Calculated properties

1. HfZr3N2 (Cmmm), neutral H interstitial, 24-atom cell: BEEF-vdW electronic density of states near the Fermi level (within about 0.4 eV) 0.440 states/eV per atom
2. BiGaTeO6 (P312): r²SCAN-L calculated largest spacing between adjacent energy levels near the Fermi level 2.584 eV, calculated ε(lowest unoccupied) − ε(highest occupied) 2.584 eV [experiment: band gap = 3.49 eV (298 K, UV-vis diffuse reflectance)]
3. MgYScAl (F-43m), neutral Y-on-Al antisite, 32-atom cell, from the pure elements: GGA-PBEsol ΔE_f 2.5 eV
4. Pb3Sn2S4Se (C2), Bi substituting for Pb (site 3 of 3), 1 in 15: PET-MAD-S 1.6 (machine-learned potential) ΔE_sub 0.8 eV